{"formula": "CrB-type LaGa", "xc": "DFT-PBEsol", "cell volume per atom [Å³ per atom]": 26.5}
{"formula": "rock-salt SrTe", "xc": "PET-OMat-S (machine-learned potential)", "cell volume per atom [Å³ per atom]": 38.0}
{"formula": "LaAl6", "sg": "#221", "xc": "DFT-PBEsol", "cell volume per atom [Å³ per atom]": 31.2}
{"formula": "inverse perovskite K3AuO", "xc": "DFT-r2SCAN", "cell volume per atom [Å³ per atom]": 28.6, "experiment": "volume 28.78 Å³/atom (diffraction)"}
{"formula": "HfSiSe", "sg": "#129", "xc": "DFT (LDA)", "cell volume per atom [Å³ per atom]": 17.2, "experiment": "volume 18.27 Å³/atom (diffraction)"}
{"formula": "α-Sn", "sg": "#227", "case": "at 1.5 gigapascals", "xc": "r²SCAN+rVV10", "cell volume per atom [Å³ per atom]": 33.9, "experiment": "Sn (Fd-3m) at ambient pressure: volume 34.19 Å³/atom (diffraction)"}
{"formula": "CdInGaTe4", "sg": "#82", "xc": "DFT (LDA)", "cell volume per atom [Å³ per atom]": 31.2}
{"formula": "TiMoN2", "sg": "#187", "xc": "DFT-r2SCAN", "cell volume per atom [Å³ per atom]": 9.7}
{"formula": "rock-salt TiN", "xc": "DFT-PBEsol", "cell volume per atom [Å³ per atom]": 9.3, "experiment": "volume 9.51 Å³/atom (diffraction)"}
{"formula": "zinc-blende GaAs", "sg": "F-43m", "xc": "DFT-PBEsol", "cell volume per atom [Å³ per atom]": 22.7, "experiment": "volume 22.59 Å³/atom (diffraction)"}
{"formula": "RuCoNiAl3", "sg": "#99", "xc": "SevenNet-0 (machine-learned potential)", "cell volume per atom [Å³ per atom]": 12.5}
{"formula": "NaYSe2", "sg": "R-3m", "xc": "DFT-PBE", "cell volume per atom [Å³ per atom]": 26.0}
{"formula": "NbAlC", "sg": "P4/nmm", "xc": "DFT-PBEsol", "cell volume per atom [Å³ per atom]": 13.1}
{"formula": "fluorite-type PtAl2", "sg": "Fm-3m", "case": "at 3 GPa", "xc": "PET-OMat-S (machine-learned potential)", "cell volume per atom [Å³ per atom]": 17.2, "experiment": "PtAl2 (Fm-3m) at ambient pressure: volume 17.20 Å³/atom (diffraction)"}
{"formula": "Na2HgO2", "sg": "#139", "case": "biaxial ε_∥ = -1.5%, (001) plane", "xc": "DFT-r2SCAN", "cell volume per atom [Å³ per atom]": 14.8, "experiment": "unstrained Na2HgO2 (I4/mmm): volume 15.49 Å³/atom (diffraction)"}
{"formula": "B2 MgAg", "sg": "#221", "xc": "DFT-r2SCAN", "cell volume per atom [Å³ per atom]": 18.0, "experiment": "volume 17.64 Å³/atom (diffraction)"}
{"formula": "rock-salt BaTe", "sg": "#225", "case": "biaxial ε_∥ = +2%, (110) plane", "xc": "PET-OMat-S+D3(BJ) (machine-learned potential)", "cell volume per atom [Å³ per atom]": 43.9, "experiment": "unstrained BaTe (Fm-3m): volume 42.62 Å³/atom (diffraction)"}
{"formula": "RhAl", "sg": "#194", "xc": "PET-OMAD-S (machine-learned potential)", "cell volume per atom [Å³ per atom]": 13.8}
{"formula": "delafossite AgInO2", "sg": "R-3m", "xc": "DFT-PBEsol", "cell volume per atom [Å³ per atom]": 14.6, "experiment": "volume 14.63 Å³/atom (diffraction)"}
{"formula": "InGaN2", "sg": "R-3m", "xc": "PBE+D3", "cell volume per atom [Å³ per atom]": 11.2}
{"formula": "Tl2NaRhF6", "sg": "Fm-3m", "xc": "DFT-r2SCAN", "cell volume per atom [Å³ per atom]": 15.2, "experiment": "volume 15.49 Å³/atom (diffraction)"}
{"formula": "Sr4SeO3", "sg": "Pm-3m", "xc": "DFT-PBE", "cell volume per atom [Å³ per atom]": 21.7}
{"formula": "perovskite KZnF3", "sg": "Pm-3m", "xc": "DFT-PBEsol", "cell volume per atom [Å³ per atom]": 13.4, "experiment": "volume 13.29 Å³/atom (diffraction)"}
{"formula": "rutile SnO2", "sg": "#136", "xc": "LAK", "cell volume per atom [Å³ per atom]": 12.2, "experiment": "volume 11.91 Å³/atom (diffraction)"}